Ca2HfZrO6 [P4/mmm] by MACE-MPA-0 (machine-learned potential) => bulk modulus 166 GPa
Zn2InAl3O8 [Cm] by HSE06@PBE => theoretical band gap 4.12 eV
Zn2SbI [P3m1] by PBE+D3(BJ) => formation energy -0.18 eV/atom
BaTi2O5 [C2] by r2SCAN meta-GGA => electron effective mass 1.07 m_e
LaYRu4Sb4 [C2/m], +0.75% uniaxial deformation along [001] by RPBE => theoretical band gap 0.00 eV
BaFe2HfO6 [R-3c] by r2SCAN meta-GGA => theoretical gap between filled and empty bands at the mesh's k-points, which can be wider than the band gap (0 if under 0.1 eV) 1.89 eV
HgSO4 [Pmn21] by HSE06 hybrid DFT => theoretical band gap 3.25 eV [measured: band gap 4.13 eV (298 K, UV-Vis-NIR transmittance)]
Sr2ZrHfO6 [Amm2] by r2SCAN meta-GGA (remark: doubtful) => hole mass (harmonic mean over directions) 1.373 m_e
Ruddlesden-Popper Sr2SnO4 [I4/mmm], -2.4% isotropic strain within the (100) plane by SevenNet-0 (machine-learned potential) => lowest optical phonon at the zone centre (negative if imaginary) 74.99 cm⁻¹
Zr3Ge3N8 [R-3m] by vdW-DF-cx => theoretical smallest direct gap 1.410 eV
GaAs [P63/mmc] by GGA-PBE => density of states within about 0.2 eV of the Fermi level 0.469 states/eV per atom, mean Fermi velocity 7.672 10⁵ m/s, energy relative to the zinc blende structure 357.8 meV/atom
hexagonal Gd2O3, -1% uniaxial deformation along [11-20] by GGA-PBEsol => lattice constant a 3.716 Å, lattice constant c 5.846 Å, density 8.685 g/cm³, mean distance to the nearest neighbour 2.293 Å, shortest distance from O to its first shell of neighbours 2.226 Å, longest distance from O to its first shell of neighbours 2.623 Å [measured: unstrained Gd2O3 (cubic D5_3, Ia-3): density 7.407 g/cm³]